Mg<sub>2</sub>HgSeTe<sub>2</sub> in I-4m2, Mg<sub>Hg</sub><sup>×</sup> center, biaxially strained by +2.4% in the (001) plane (ordered-cell indices), supercell of 30 atoms, chemical potentials of the pure elements by GGA-PBEsol -> ΔE<sub>f</sub> -1.39 eV
Sn2S3Se in R-3m by GGA-PBEsol -> unit-cell parameter a 7.468 Å, length of lattice vector c 17.86 Å, calculated density 4.766 g/cm³, average nearest-neighbor distance ⟨d<sub>NN</sub>⟩ 2.597 Å, mean Se–neighbor distance (3 nearest neighbors) 2.697 Å
Al<sub>3</sub>P<sub>2</sub>As (11-20) in P3m1, film 3.9 angstroms in thickness by HSE -> valence band maximum below the vacuum level 6.38 eV
zinc-blende GaAs in F-43m, (110) surface, 16.3 Å film by GGA-PBE -> average nearest-neighbor distance ⟨d<sub>NN</sub>⟩ 2.486 Å, slab thickness d between the centres of the outermost atoms 14.77 Å, minimum interatomic distance 2.466 Å
intermetallic CoAl<sub>6</sub> (1 1 0) in Immm, film 11.3 angstroms in thickness by MEAM (force field) -> surface energy σ 0.81 J/m^2
Ta2O5 in Cmmm, (010) surface, 13.1 Å film by MACE-MPA-0 (machine-learned potential) -> surface energy σ 0.69 J/m^2
MoOS in Cmmm, (100) surface, 6.9 Å film by GGA-PBE -> work function φ 4.91 eV
ordered GaP<sub>0.4</sub>As<sub>0.6</sub> (11-20) in R3m, film 6.0 angstroms in thickness by GGA-PBE -> calculated E<sub>g</sub> (direct) 0.660 eV; vs measured: bulk GaP0.4As0.6 (alloy, F-43m): band gap 1.91 eV (300 K)
intermetallic Ba<sub>2</sub>Ca<sub>5</sub> (1 0 0) in C2/m, film 6.6 angstroms in thickness by GGA-PBEsol -> work function φ 2.73 eV
molybdenum nitride (Mo<sub>2</sub>N) in P6<sub>3</sub>/mmc, (10-10) face, film 7.5 angstroms in thickness by GGA-PBE -> calculated energy band gap 0.00 eV; vs measured: bulk Mo2N (phase not stated): band gap 0 eV (a metal, no gap)
cubic Hf<sub>3</sub>N<sub>4</sub> in I-43d, O<sub>N</sub> center, 1 in every 16 substituted by MACE-MPA-0+D3(BJ) (machine-learned potential) -> substitution energy -2.77 eV
ordered Ta<sub>0.5</sub>Nb<sub>0.5</sub>N (1 0 0) in Imm2, film 7.3 angstroms in thickness by WC -> mean density of states in a window of roughly ±0.2 eV centred on E<sub>F</sub> 0.525 states/eV per atom
intermetallic Ba<sub>3</sub>Au<sub>2</sub> in R-3, C<sub>i</sub><sup>×</sup> center, 30 atoms/cell by GGA-PBEsol -> maximum host-atom displacement Δr<sub>max</sub> 0.324 Å
intermetallic AuCuSn<sub>2</sub> in P-3m1 by GGA-PBE (remark: without LO-TO splitting) -> maximum zone-center phonon frequency (no LO-TO splitting) 193 cm-1
sodium lithium bismuth oxide (NaLiBi<sub>2</sub>O<sub>6</sub>) in R32 by AM05 -> formation energy from the elements -1.02 eV/atom
ordered Hf<sub>0.5</sub>Ti<sub>0.5</sub>S<sub>2</sub> in C2/c, freestanding sheet, 2 monolayers by GGA-PBE -> valence band maximum below the vacuum level 6.24 eV
ordered W<sub>0.5</sub>Mo<sub>0.5</sub>Te<sub>2</sub> in P-6m2, P<sub>Te</sub> center (next to 3 Mo), 1 in every 16 substituted by r²SCAN (remark: doubtful: the moment doesn't fit the electron count, so bands are partly filled on this k-mesh) -> net magnetic moment of the simulation cell (spin only) 0.699 Bohr magnetons, maximum site-projected spin moment 0.126 Bohr magnetons
rock-salt SrO in Fm-3m, (001) surface, 15.4 Å film by HSE06@PBE -> calculated E<sub>g</sub> (direct) 3.842 eV; vs measured: bulk SrO (NaCl structure, Fm-3m): smallest direct gap 5.79 eV (2 K, at X)
lithium hafnium fluoride (Li<sub>2</sub>HfF<sub>6</sub>) in P-31m, (10-10) face, film 17.2 angstroms in thickness by r²SCAN -> electron affinity (EA) 0.93 eV
Zr2Sn2S7Se in Cm, neutral Sn interstitial, 24-atom cell, from the pure elements by SevenNet-l3i5 (machine-learned potential) -> ΔE<sub>f</sub> -0.43 eV
titanium vanadium telluride (TiVTe<sub>4</sub>), Sb<sub>Te</sub> center (next to 1 Ti and 2 V) in a sheet, 1 in every 24 substituted by GGA-PBEsol -> mean density of states in a window of roughly ±0.4 eV centred on E<sub>F</sub> 0.665 states/eV per atom, spin polarisation near the Fermi level 23.13 %, maximum site-projected spin moment 1.202 Bohr magnetons
Pb4S3Se in R-3m by GGA-PBE (remark: doubtful: it includes the strain energy of another functional's geometry) -> formation energy from the elements -0.55 eV/atom
Si<sub>4</sub>C (11-20) in R3m, film 5.2 angstroms in thickness by r²SCAN -> work function φ 4.92 eV
zinc-blende GaBi in F-43m, (110) surface, 13.4 Å film by GGA-PBEsol -> surface energy σ 0.43 J/m^2